Computed values

1. orthorhombic Bi$_2$PbSnO$_4$Cl$_2$ [Amm2, No. 38]: DFT-LDA volume 18 Å³/atom
2. ZrCrV₄C₂ [#12], superlattice with 2/2 periodicity: SevenNet-0 (machine-learned potential) polycrystalline shear modulus in the Voigt-Reuss-Hill approximation 53.76 GPa, Young's modulus E in the Hill approximation 148.1 GPa, ν (Hill average) 0.378, polycrystalline longitudinal sound velocity 6.440 km/s, transverse elastic wave velocity in the polycrystal 2.856 km/s, Debye temperature from elastic constants 422.9 K
3. triclinic GaAlNi$_4$Si$_2$Ge$_4$ [P1, No. 1], 1 + 1 superlattice: HISS near-Fermi-level density of states (DOS, window half-width ≈ 0.4 eV) 0.174 states/eV per atom
4. 1T-VTe$_2$ [P$\bar{3}$m1, No. 164]: r2SCAN+D3(BJ) volumetric mass density 6.622 g/cm^3, mean nearest-neighbour distance 2.708 Å, unit-cell edge length a 3.700 Å, cell parameter along the c axis 6.474 Å, mean V–neighbor distance (6 nearest neighbors) 2.708 Å [measured: a = 3.689, c = 6.405 Å (CdI2 type)]
5. tetragonal Ni$_2$PtFe [I$\bar{4}$m2, No. 119]: GGA-PBEsol formation energy from the elements -0.1 eV per atom
6. orthorhombic WB$_4$ [Immm, No. 71]: r2SCAN meta-GGA near-Fermi-level density of states (DOS, window half-width ≈ 0.4 eV) 0.088 states/eV per atom
7. orthorhombic Al$_3$CuPt$_2$ [Cmmm, No. 65]: PET-OMat-S (machine-learned potential) formation energy from the elements -0.7 eV per atom
8. monoclinic ZrHfI$_4$Cl$_2$ [C2, No. 5], 1 + 1 superlattice: r2SCAN+rVV10 (remark: doubtful: the cell's symmetry or starting geometry may have kept it from a lower structure) calculated energy gap 0.0 eV
9. trigonal BiZnCaH [P3m1, No. 156]: r2SCAN meta-GGA calculated energy gap 1.0 eV
10. hexagonal In$_2$Au [P6$_3$/mmc, No. 194]: HSE12s volume 23 Å³/atom [measured: In2Au (Fm-3m): volume 22.91 Å³/atom (diffraction)]
11. tetragonal CuNiPtFe [I$\bar{4}$m2, No. 119]: PBEsol+SOC magnetization M 1.0 Bohr magnetons per atom
12. tetragonal Ni$_2$PtCoIr$_4$ [P$\bar{4}$m2, No. 115], 2 + 2 superlattice: r2SCAN meta-GGA near-Fermi-level density of states (DOS, window half-width ≈ 0.4 eV) 1.190 states/eV per atom
13. trigonal CuNi$_3$Ca$_2$SiGe [P3m1, No. 156], 1 + 1 superlattice: HSE06 hybrid DFT formation energy from the elements -0.4 eV per atom
14. orthorhombic Pd$_4$Si [Cmmm, No. 65]: SOGGA reflectivity at 589 nm 55.45 %, refractive index at a wavelength of 589 nm 2.683, optical extinction coefficient at a wavelength of 589 nm 3.244, refractive index at a wavelength of 193 nm 1.308, optical extinction coefficient at a wavelength of 193 nm 1.558
15. tetragonal CoFeZr$_4$ [I422, No. 97]: GGA-PBEsol near-Fermi-level density of states (DOS, window half-width ≈ 0.4 eV) 1.096 states/eV per atom
16. monoclinic PtMnSe$_2$S$_2$ [Cm, No. 8], 1 + 1 superlattice: DFT-LDA (remark: doubtful: it relaxed to a cell whose proportions differ from the given one's by over 8%) formation energy from the elements -0.5 eV per atom
17. hexagonal Ir$_2$Ti$_2$SiGe [P$\bar{6}$m2, No. 187]: GGA-PBEsol formation energy from the elements -0.8 eV per atom
18. hexagonal AgYO$_2$ [P6$_3$/mmc, No. 194]: BEEF-vdW volume 17 Å³/atom
19. tetragonal ZrHfSiGeSe$_8$ [I$\bar{4}$, No. 82], 1 + 1 superlattice: PET-OMAD-S (machine-learned potential) volume 22 Å³/atom
20. monoclinic ordered Hf$_{0.5}$Zr$_{0.5}$O$_2$ [P2$_1$, No. 4], 4 + 4 superlattice: HLE17 (remark: doubtful) hole conductivity effective mass (directional harmonic mean) 2.855 m0
21. monoclinic Y$_2$SeSF$_2$ [P2/m, No. 10], 1 + 1 superlattice: r2SCAN meta-GGA formation energy from the elements -3.2 eV per atom
22. MoWFe2Pt4 [P4/mmm], 1 + 1 superlattice: PBEsol+DMFT long-time d-shell moment in the paramagnet (maximum over sites) 2.592 Bohr magnetons, largest equal-time local magnetic moment of any d shell 2.801 Bohr magnetons
23. orthorhombic NiCoZrHf [Amm2, No. 38]: r2SCAN meta-GGA unit-cell edge length a 4.067 Å, b lattice parameter 3.207 Å, cell parameter along the c axis 9.813 Å, volumetric mass density 10.05 g/cm^3, mean nearest-neighbour distance 2.637 Å, mean Co–neighbor distance (9 nearest neighbors) 2.666 Å
24. tetragonal InMg$_2$Rh$_3$ [P4/mmm, No. 123]: r2SCAN+D3(BJ)-ATM near-Fermi-level density of states (DOS, window half-width ≈ 0.4 eV) 0.434 states/eV per atom